DFT results

triclinic InCuS$_2$ [P1] / PBE0 / volume 21.6 Å³ per atom [experiment: InCuS2 (I-42d): volume 21.22 Å³/atom (diffraction)]
Mg2Sc2Sn2O9 [P-3] / HSE / volume 11.5 Å³ per atom
tetragonal AlFe$_4$Ti$_2$Sb [P4/mmm] / BEEF-vdW / volume 13.0 Å³ per atom
orthorhombic GaAcN$_2$ [Pmmn] / r²SCAN / volume 14.7 Å³ per atom
tetragonal Cd$_7$Pt$_3$ [I4/mmm] / r²SCAN / volume 22.2 Å³ per atom
monoclinic Mo$_2$HgCaO$_8$ [P2$_1$/c] / r²SCAN+rVV10 / volume 13.0 Å³ per atom
ScAl3SiC4 [P3m1] / r²SCAN / volume 11.3 Å³ per atom
monoclinic Se$_6$S [C2] / r²SCAN / volume 29.0 Å³ per atom
trigonal Ca$_5$K$_2$S$_2$ [P-3m1] / r²SCAN+rVV10 / volume 38.0 Å³ per atom
triclinic Mg$_{15}$CaGe$_{16}$AsN$_{31}$ [P1] / r²SCANh / volume 12.0 Å³ per atom
K2NaCrF6 [Fm-3m] / r²SCAN+U / volume 14.0 Å³ per atom [experiment: volume 14.17 Å³/atom (293 K, diffraction)]
orthorhombic Sc$_2$S$_3$ [Immm], spin polarisation off / r²SCAN / volume 21.6 Å³ per atom
monoclinic CuTi$_{47}$Hf$_{15}$Si [Pm] / r²SCAN / volume 18.3 Å³ per atom
CsSiTe2 [C2/m] / r²SCAN / volume 42.3 Å³ per atom
tetragonal Ca$_2$SrO$_3$ [I4/mmm] / HSEsol / volume 14.6 Å³ per atom
tetragonal Fe$_4$Ni$_5$S$_4$ [I4/m] / r²SCAN / volume 13.4 Å³ per atom
monoclinic TiPdF$_8$ [C2] / r²SCAN+rVV10 / volume 12.1 Å³ per atom
hexagonal Al$_3$CoNb$_2$ [P6$_3$/mmc] / r²SCAN / volume 14.8 Å³ per atom
cubic Ir$_4$Ca$_3$Ge$_{13}$ [Pm-3n] / r²SCAN / volume 18.5 Å³ per atom
K3CuSnSi3 [Pmn21] / r²SCAN / volume 30.4 Å³ per atom
LuScCu4 [F-43m] / r²SCAN / volume 15.3 Å³ per atom
monoclinic Sc$_2$Be$_4$Zn$_3$Mg$_3$LiNaSe$_{14}$ [Pm] / HSEsol / volume 20.5 Å³ per atom
rhombohedral TcSi$_{15}$N$_{31}$F [R3] / r²SCAN / volume 7.5 Å³ per atom
tetragonal InLa$_2$O$_2$ [I4/mmm] / r²SCAN / volume 23.8 Å³ per atom
orthorhombic In$_4$NiLa [Cmcm] / r²SCAN / volume 23.0 Å³ per atom [experiment: volume 22.78 Å³/atom (diffraction)]
hexagonal MoPoTe [P6$_3$mc] / optB86b-vdW / volume 26.4 Å³ per atom
tetragonal Bi$_2$Hf$_5$H$_4$ [I4/mmm] / r²SCAN / volume 17.3 Å³ per atom
rhombohedral Co$_6$Fe$_6$BaB$_6$ [R-3m] / r²SCAN / volume 10.6 Å³ per atom
orthorhombic In$_4$SrBa$_5$O$_{12}$ [Cmmm] / HSE / volume 16.9 Å³ per atom
triclinic CaTh$_4$As$_6$O$_{24}$ [P1] / r²SCAN / volume 15.2 Å³ per atom
monoclinic ZnHg$_{15}$Ag$_8$GdB$_7$Se$_{32}$ [P2] / r²SCAN+rVV10 / volume 23.9 Å³ per atom
hexagonal Zn$_{10}$Nb$_4$Sr$_3$ [P-6m2] / r²SCAN+rVV10 / volume 21.4 Å³ per atom